How well do first-principles methods describe ZnCl2 (P42/nmc)?

Density
- calculated, r2SCAN+rVV10: 3.2 g/cm³
- calculated, r2SCAN+D3(BJ): 3.172 g/cm³
- calculated, HSE06+D3: 3.18 g/cm³
- calculated, r2SCAN meta-GGA: 3.02 g/cm³
- calculated, r2SCAN+D4: 3.14 g/cm³
- calculated, rev-vdW-DF2: 3.12 g/cm³
- calculated, PBE+D3(BJ): 3.141 g/cm³
- lab: 3.09 g/cm³ (β, calculated from lattice parameters)

Lattice constant c
- calculated, PBE+D3(BJ): 10.66 Å
- calculated, r2SCAN+D3(BJ): 10.61 Å
- lab: 10.67 Å (γ)

Lattice constant a
- calculated, PBE+D3(BJ): 3.675 Å
- calculated, r2SCAN+D3(BJ): 3.667 Å
- lab: 3.7 Å (X-ray diffraction)
- lab: 3.696 Å (β)